With DFT (LDA), we obtain for the (010) surface of K2CuNbSe4 [Fddd] (16.7 Å film) a calculated lowest direct band-gap energy E_dir of 1.286 eV.

With DFT (r2SCAN), we obtain for SrCaAuSi3 [Fmmm, No. 69] an electronic DOS in a window of about ±0.4 eV centered on the Fermi energy of 0.192 states/eV per atom.

Calculations on CaRuRhC2 [I-4m2] with DFT (r2SCAN) yield an electronic DOS in a window of about ±0.2 eV centered on the Fermi energy of 0.329 states/eV per atom.

With MACE-MPA-0 (machine-learned potential), we obtain for V_{Ge}^0 (site 10 of 12) in ordered Sn0.125Ge0.75Si0.125 [Cm, No. 8] (48-atom cell, from the pure elements) an energy of formation of 0.5 eV.

With vdW-DF, we obtain for a neutral Mg-on-Li antisite in LiMgPtSb [F-43m] (32-atom cell) an electronic DOS in a window of about ±0.4 eV centered on the Fermi energy of 0.237 states/eV per atom.

Calculations on V_{Zr}^0 in a sheet of ordered Hf0.5Zr0.5S2 (24-atom cell) with hybrid DFT (HSE06) yield a conduction band minimum below the vacuum level of 5.0 eV.

Calculations on the (10-10) surface of NiAs-type BaO [P63/mmc] (6.5 Å film) with mBEEF yield a VBM depth below vacuum of 2.2 eV. Measurements on BaO (Fm-3m) find an ionisation energy of 5 eV (photoemission threshold).

Calculations on V_{Te}^0 (site 2 of 5) in La2Te5 [Cmcm, No. 63] (28-atom cell) with optB88-vdW yield an electronic DOS in a window of about ±0.4 eV centered on the Fermi energy of 0.302 states/eV per atom.

Calculations on the (100) surface plane of LiCaBi [Pnma, No. 62] (11.5 Å film) with vdW-DF-C09 yield a VBM depth below vacuum of 3.1 eV.

With DFT (r2SCAN), we obtain for L12 TiPt3 an a of 3.924 Å, a density of 17.39 g/cm^3, a mean nearest-neighbour distance of 2.775 Å and an average nearest-neighbor distance around Ti (CN = 12) of 2.775 Å. Experiment gives it a = 3.898 Å (L1_2, 298 K).

With r²SCAN+rVV10, we obtain for the (100) surface plane of Pb2OF2 [P4_2/nmc, No. 137] (12.3 Å film) a surface formation energy of 0.5 J/m^2.

Calculations on the (001) surface plane of BeTlBr3 [C2/m, No. 12] (16.3 Å film) with hybrid DFT (HSE06) yield a mean nearest-neighbour distance of 2.381 Å, a vertical distance between the film's topmost and bottommost nuclei of 14.31 Å and a smallest interatomic separation of 2.129 Å.

With DFT (LDA), we obtain for BiSeI [P21/m] (remark: doubtful: it includes the strain energy of another functional's geometry) a formation energy per atom of -0.5 eV per atom. Experimentally, BiSeI (Pnma) has a formation enthalpy of -102.7 kJ/mol (powder, 298 K, EMF of concentration cells).

Calculations on Mn_{In} in InBi [P4/nmm, No. 129] (1 in 16) with r²SCAN+rVV10 (remark: doubtful) yield an electronic DOS in a window of about ±0.4 eV centered on the Fermi energy of 0.378 states/eV per atom.

With DFT (r2SCAN), we obtain for the (010) surface of Sc2IrCoGa4 [Amm2] (4.1 Å film) a surface formation energy of 1.7 J/m^2.

With DFT (PBEsol), we obtain for the (001) surface plane of YRuO4 [P2_1/c, No. 14] (7.2 Å film) a work function φ of 4.6 eV.

With DFT (PBEsol), we obtain for Sc6SiSe5 [C2/m, No. 12] a minimum optical phonon frequency ω_min at the Γ point (imaginary modes negative) of 92.34 cm⁻¹.

Calculations on Te_{S} in ScInS2 [P6_3/mmc, No. 194] (1 in 16) with r²SCAN+D3(BJ) (remark: doubtful: the cells may differ in a second way, such as a distortion that only some of them made, so their differences needn't come from the stated change) yield a substitution energy of 1.3 eV.

With DFT (r2SCAN), we obtain for Ti_{Cr} in RbCdCrCl6 [P312, No. 149] (1 in 6) a substitution energy of -1.6 eV.

Calculations on Sb substituting for As in CsAsH [C2/m] (1 in 12) with hybrid DFT (HSE06) yield a calculated largest energy gap near the Fermi level of 1.196 eV and a calculated E_LUMO − E_HOMO of 1.196 eV.

With DFT (r2SCAN), we obtain for V_{Se}^0 (site 3 of 6) in a sheet of ordered InSe0.75S0.25 (32-atom cell) (remark: doubtful) a VBM depth below vacuum of 5.7 eV.

With HISS, we obtain for RbSrCl3 [Pnma, No. 62] a calculated lowest direct band-gap energy E_dir of 7.360 eV.

With DFT (r2SCAN), we obtain for a (110)-oriented film of Pd2AgSb (about 9 Å thick (on the ordered crystal's own axes)) a work function φ of 4.6 eV.

Calculations on Ag2SiSe3 [Cmc2_1, No. 36] with DFT (PBEsol) yield a calculated Eg of 0.4 eV.

Calculations on RhPtPdSn [Pmmm, No. 47] with BLYP yield an electronic DOS in a window of about ±0.4 eV centered on the Fermi energy of 0.798 states/eV per atom.

Calculations on Cs2SnHgBr6 [Fm-3m, No. 225] with DFT (r2SCAN) yield an a of 11.41 Å.

Calculations on Ni_{Pt} in BaTiPt [P4/nmm, No. 129] (1 in 8) with PET-OMat-S (machine-learned potential) yield a substitution energy of 1.7 eV.

With HSE12, we obtain for Nb3AlC2N2 [P3m1, No. 156] an electronic DOS in a window of about ±0.4 eV centered on the Fermi energy of 0.321 states/eV per atom.

With hybrid DFT (HSE06), we obtain for the (010) surface plane of Ca2Zn3Al [Cm, No. 8] (8.9 Å film) a work function φ of 3.6 eV.

Calculations on Ti_{Ag}^0 (site 1 of 2) in TiAu12Ag3 [P4/mmm, No. 123] (32-atom cell, from the pure elements) with MACE-MPA-0 (machine-learned potential) yield an energy of formation of -0.7 eV.

With DFT (PBEsol), we obtain for the (11-20) surface plane of MgPbSSe [P-6m2, No. 187] (7.9 Å film) a conduction band minimum below the vacuum level of 3.6 eV.

With HSE03, we obtain for a (10-11)-oriented film of Zr3O2 (about 12 Å thick) (remark: doubtful: this k-mesh is coarse for a metal) a work function φ of 2.8 eV.